Calculations on La2SeSCl2 [Pmn21, No. 31] with HISS+SOC yield a V/N of 24.4 Å³/atom.

With DFT (r2SCAN), we obtain for RbK2I3 [P-3m1, No. 164] a V/N of 46.6 Å³/atom.

With optB88-vdW, we obtain for AlN [F-43m, No. 216] a V/N of 10.6 Å³/atom. As measured, AlN (P63mc) has a volume of 10.43 Å³/atom (diffraction).

Calculations on Ir2Rh2Cu [Cm, No. 8] (under 10 GPa) with PET-OMAD-S (machine-learned potential) yield a V/N of 12.9 Å³/atom.

Calculations on LuGaO3 [R32, No. 155] with PET-MAD-S 1.6 (machine-learned potential) yield a V/N of 11.6 Å³/atom.

With SCAN, we obtain for Hf2ZrInC [P4/mmm, No. 123] a V/N of 18.2 Å³/atom.

Calculations on Cs2MoO2S2 [C2/c, No. 15] with r2SCAN+D3(BJ) yield a V/N of 28.0 Å³/atom.

Calculations on BeZn5Te6 [P3m1, No. 156] with DFT (PBEsol) yield a V/N of 26.9 Å³/atom.

With DFT (PBEsol), we obtain for rock-salt NaCl [Fm-3m] (+0.8% biaxial strain in the (110) plane) a V/N of 22.3 Å³/atom. Experimentally, unstrained NaCl (Fm-3m) has a volume of 22.19 Å³/atom (diffraction).

Calculations on RuS2 [Pnnm, No. 58] with PET-MAD-S 1.6 (machine-learned potential) yield a V/N of 15.4 Å³/atom. In experiments on RuS2 (Pa-3), the volume is 14.72 Å³/atom (diffraction).

Calculations on ordered YAgZn0.5Hg0.5Ga2 [C222, No. 21] with DFT (r2SCAN) yield a V/N of 19.5 Å³/atom.

Calculations on GeSi8C [R3m, No. 160] (under 4 GPa) with DFT (r2SCAN) yield a V/N of 17.8 Å³/atom.

With r2SCAN+D3(BJ), we obtain for Nb2Mo3 [R-3m, No. 166] (under 6 GPa) a V/N of 15.9 Å³/atom.

With optB86b-vdW, we obtain for Sr2Mg3Ga [R-3m, No. 166] a V/N of 28.1 Å³/atom.

Calculations on TiRhZn [P4mm] with DFT (PBEsol) yield a V/N of 14.3 Å³/atom.

With DFT (PBEsol), we obtain for Ta2Al [I4/mmm] a V/N of 17.0 Å³/atom.